* trigonal WMoSe2Te2 [P3m1, no. 156], +1% equibiaxial strain in (0001): rev-vdW-DF2 volume 23.3 Å³ per atom
* orthorhombic Na5LiS6 [Amm2, no. 38], -1.5% equibiaxial strain in (001): PBE volume 21.6 Å³ per atom
* hexagonal Hf3CN2 [P6322, no. 182], +2.4% equibiaxial strain in (0001): PET-MAD-S 1.6 (machine-learned potential) volume 12.3 Å³ per atom
* hexagonal GdNi9As5 [P63/mmc, no. 194]: PBE+U volume 14.4 Å³ per atom
* SnSi3 [P-4m2], -3% biaxial strain in the (001) plane: r2SCAN volume 22.5 Å³ per atom
* rhombohedral Sr2SeSO2 [R3m, no. 160]: AM05 volume 21.8 Å³ per atom
* 4H-SiC: GFN1-xTB (tight binding) volume 11.3 Å³ per atom; vs expt.: SiC (51-layer polytype, R3m): volume 10.34 Å³/atom (diffraction)
* orthorhombic Rb2PbO3 [Cmc21, no. 36], -1% equibiaxial strain in (001): PBE volume 21.0 Å³ per atom; vs expt.: unstrained Rb2PbO3 (Cmc21): volume 20.34 Å³/atom (diffraction)
* monoclinic PbGeSiO6 [P2, no. 3]: PET-OMat-S (machine-learned potential) volume 18.0 Å³ per atom
* trigonal Cu2Al3 [P-3m1, no. 164], +1.6% equibiaxial strain in (0001): EAM (force field) volume 16.2 Å³ per atom
* WMoO6 [P4/mmm], at 2.5 GPa: SevenNet-0 (machine-learned potential) volume 14.2 Å³ per atom
* δ-GaSe [P63mc]: r2SCAN+rVV10 volume 24.6 Å³ per atom; vs expt.: volume 24.41 Å³/atom (diffraction)